DFT-PBEsol gives Ti6Ga2C (P-3m1) a net magnetization of 0.00 μB/atom. DFT-r2SCAN gives a neutral missing Zn atom (v(Zn)) in Zn₂CdS₃ (Cmc2₁) (Zn-rich) a formation enthalpy of 4.70 eV. DFT-HSE06 predicts that BeHg₃Te₄ (I-42m) has a theoretical minimum direct band gap of 0.87 eV and a theoretical E_gap with SO coupling of 0.56 eV. a hydrogen-like model (on r2SCAN+rVV10's band mass) predicts that a Si atom occupying an As lattice site (Si(As)) in Al₄Sb₃As (P-43m) (remark: a hydrogen-like estimate) has an acceptor ionization energy of 0.06 eV and an ionization energy of the deepest defect level, measured from the nearer band edge of 0.06 eV. r2SCAN+rVV10 gives ZnCdTeSe (R3m) a mean atomic volume of 28.2 Å3/atom. r2SCAN+rVV10 gives MgLa₃O (Pm-3m) a ΔH_f of -1.33 eV/atom. DFT-r2SCAN predicts that a Be interstitial defect (Beᵢ) in pentatitanium trisilicide (P6₃/mcm) has a binding energy of a single interstitial Be atom of -0.83 eV, a relaxation volume of one Be interstitial of 7.5 Å³ and a ΔM_tot of the cell on adding one Be atom of 0.22 Bohr magnetons. When Bi4GeTe7 (P-3m1) is measured, the formation enthalpy is -231.7 kJ/mol, or -0.2001 eV/atom (powder, 298 K, EMF of concentration cells). optB86b-vdW predicts that Bi4GeTe7 (P-3m1) has a ΔH_f of -0.20 eV/atom.